DFT results

[GLLB-SC] zirconium titanate (ZrTiO4) in I-4m2, no. 119: calculated VBM–CBM gap = 4.31 eV [expt.: ZrTiO4 (alloy, Pbcn): band gap = 3.65 eV (diffuse reflectance at room temperature)]
[HSE06@PBE] w-BN in P63mc, (11-20) surface, 7.7 Å film: calculated VBM–CBM gap = 5.45 eV [expt.: bulk BN (hexagonal, P63/mmc): band gap = 6.4 eV (approximate)]
[HSE03] NaInO2 in R-3m: calculated VBM–CBM gap = 3.30 eV [expt.: band gap = 3.9 eV (rhombohedral delafossite, powder, diffuse reflectance spectroscopy)]
[HSEsol] Pb4TeS3 in Pm-3m: calculated VBM–CBM gap = 0.50 eV